DFT results

| formula | space group | case | functional | remark | result | observed |
|---|---|---|---|---|---|---|
| strontium orthovanadate | R-3m | - | r2SCAN, without spin-orbit coupling, over all directions | - | mean electron mass 2.52 m_e | - |
| GaGe2As | I-42d | - | QSGW with the vertex | - | band gap by QSGW with the vertex 0.67 eV; least direct gap by QSGW with the vertex 0.67 eV | - |
| Cs2ScInF6 | Fm-3m | - | HSE06 | - | theoretical band gap 4.94 eV | - |
| copper disulfide | Pnnm | - | r2SCAN+rVV10 | - | bulk modulus 92 GPa | CuS2 (Pa-3): bulk modulus 99 GPa (powder, synchrotron X-ray diffraction in a diamond anvil cell to 29.6 GPa) |
| MgSn2O5 | Cmcm | - | r2SCAN | - | lattice thermal conductivity in its best direction at 300 K by the Boltzmann equation in r2SCAN 11.81 W/(m K) | - |
| potassium tellurite | P-3 | - | r2SCANh | - | electronic permittivity 2.65; lowest optical vibration at Γ 73 cm⁻¹; highest vibration at Γ, with the longitudinal shift 790 cm⁻¹ | - |
| MnCo3Ge2 (10-12) | P-3m1 | - | r2SCAN | - | work function 4.64 eV | - |
| ordered BaHf0.125Ti0.875O3 (110) | I4mm | - | r2SCAN+rVV10 | - | surface energy 1.62 J/m2 | - |
| BaAu2Sn2 (111) | P4/nmm | - | r2SCAN | - | surface energy 0.68 J/m2 | - |
| Hg2CdTe2S | Cmc21 | - | r2SCAN with independent particles and HSE06's gap, where absorption reaches 1 per μm | - | photon energy at which absorption reaches 1 per μm 0.82 eV | - |
| ZrCoSi | Pnma | - | r2SCAN | the magnetic order is undecided | net moment 0.27 μB/atom | - |
| tetragonal spinel cadmium manganite | - | gap: G0W0, wavelength: 248, period: 100, width: 30, height: 150 | r2SCAN with the gap of VASP's G₀W₀@r2SCAN, with independent particles | - | film's refractive index n at 248 nm 2.82; film's extinction coefficient k at 248 nm 0.64 | - |
| Pd3S2 | R32 | - | r2SCAN | - | volume 17.2 Å³/atom | - |
| half-Heusler TiPdSn | F-43m | - | r2SCAN | - | lattice thermal conductivity along a at 300 K by the Boltzmann equation in r2SCAN 14.55 W/(m K); lattice thermal conductivity along b at 300 K by the Boltzmann equation in r2SCAN 14.55 W/(m K); lattice thermal conductivity along c at 300 K by the Boltzmann equation in r2SCAN 14.55 W/(m K); free path beyond which half of the heat is carried at 300 K by the Boltzmann equation in r2SCAN 95.0 nm; mean lattice thermal conductivity with one isotope of each element at 300 K by the Boltzmann equation in r2SCAN 15.20 W/(m K); share of the heat-carrying phonons' scattering that is by four-phonon collisions at 300 K by the Boltzmann equation in r2SCAN 4.7 % | - |
| ordered BeTe0.6Se0.4 | I-4m2 | - | AMSET without the carriers' screening of phonons (r2SCAN's bands fitted to HSE06's, with spin-orbit coupling) | - | share of polar phonons in the pure crystal's scattering of holes at 600 K 87 %; ratio of the best axis's peak power factor with holes at 600 K by AMSET to the worst axis's at that doping 17.7; peak power factor with holes at 600 K by AMSET along the best axis 17.9 μW/(cm K²); conductivity with 10¹⁹ holes per cm³ at 600 K by AMSET 53 S/cm; mobility with 10¹⁹ holes per cm³ at 600 K by AMSET 33 cm²/(V s) | - |
| orthorhombic LaGaO3 | Pnma | - | r2SCAN with independent particles and HSE06's gap | - | Abbe number 43.5; spread of the onset of absorption between polarisations 0.10 eV; electronic permittivity by independent particles 4.24; limiting solar efficiency of a film 500 nm thick 0.0 %; absorption coefficient at 589 nm 0.00 per μm | - |
| hafnium phosphide | Fm-3m | - | anisotropic Eliashberg theory in r2SCAN | - | superconducting temperature by anisotropic Eliashberg theory in r2SCAN 5.4 K | - |
| NiZnAl4 (001) | I4/mcm | NSP calculation | r2SCAN | - | surface energy 1.28 J/m2 | - |
| Ba5Bi2O2 (310) | Ima2 | - | r2SCAN+rVV10 | - | surface energy 0.60 J/m2 | - |
| V2B3 | Cmcm | - | r2SCAN | - | energy of formation -0.85 eV/atom | formation enthalpy -82.5 kcal/mol (298 K) |
| RhAuBi2 | P-3m1 | - | r2SCAN | - | bulk modulus 96 GPa | - |
| sulfospurrite (calcium sulphosilicate) | - | - | r2SCAN | - | energy of formation -3.04 eV/atom | - |
| Tl2P2S6 | Immm | - | r2SCAN+rVV10 | - | shear modulus 12 GPa; Young's modulus 31 GPa | - |
| AuAsSe | Pca21 | - | strained cells' stresses (r2SCAN+D4) | - | longitudinal modulus, as AMSET was given it 66 GPa | - |
| Y2Co3Ga9 | Cmcm | - | r2SCAN | - | theoretical band gap 0.00 eV | - |
| BaSn3S4 | Pm | - | HSE06 | - | theoretical least direct gap 1.28 eV; theoretical band gap with spin-orbit coupling 1.21 eV | - |
| α-mercurous molybdate | C2/c | temperature: 300 | Boltzmann equation in the hybrid HSE06+D3 | - | mean lattice thermal conductivity at 300 K by the Boltzmann equation in HSE06 1.96 W/(m K); lattice thermal conductivity in its worst direction at 300 K by the Boltzmann equation in HSE06 0.85 W/(m K); ratio of the best direction's lattice thermal conductivity to the worst's at 300 K by the Boltzmann equation in HSE06 4.21; mean width of the phonons, as a share of their frequency, at 300 K by the Boltzmann equation in HSE06 3.41 %; share of the lattice thermal conductivity that is tunnelling between modes at 300 K by the Boltzmann equation in HSE06 9.79 % | - |
| TaMo8 | I4/mmm | - | r2SCAN | - | volume 15.9 Å³/atom | - |
| KTl3Se2 | C2/m | - | HSE06 | - | theoretical band gap 0.79 eV | - |
| rock salt manganese monoxide | Fm-3m | - | r2SCAN+rVV10 | - | density 5.53 g/cm³; energy above competing phases 14 meV/atom; cohesive energy 5.07 eV/atom | density 5.44 g/cm³ (manganosite), cohesive energy 915.1 kJ/mol (298.15 K, atomisation enthalpy at 298 K) |
| chalcopyrite cadmium silicon phosphide | - | temperature: 300, mass of: P, mass: 74.9 | Boltzmann equation in r2SCAN+rVV10, with P's mass set to 74.9 | - | share of the lattice thermal conductivity that is tunnelling between modes at 300 K by the Boltzmann equation in r2SCAN, with one element's mass changed 0.96 %; share of the heat-carrying phonons' scattering that is by four-phonon collisions at 300 K by the Boltzmann equation in r2SCAN, with one element's mass changed 10.7 %; free path beyond which half of the heat is carried at 300 K by the Boltzmann equation in r2SCAN, with one element's mass changed 302.9 nm; lattice thermal conductivity along a at 300 K by the Boltzmann equation in r2SCAN, with one element's mass changed 12.29 W/(m K); lattice thermal conductivity along b at 300 K by the Boltzmann equation in r2SCAN, with one element's mass changed 12.29 W/(m K); lattice thermal conductivity along c at 300 K by the Boltzmann equation in r2SCAN, with one element's mass changed 11.06 W/(m K) | - |
| ordered CdSiAs1.5P0.5 | C2 | - | an optimally tuned hybrid with spin-orbit coupling | - | theoretical band gap 1.73 eV | - |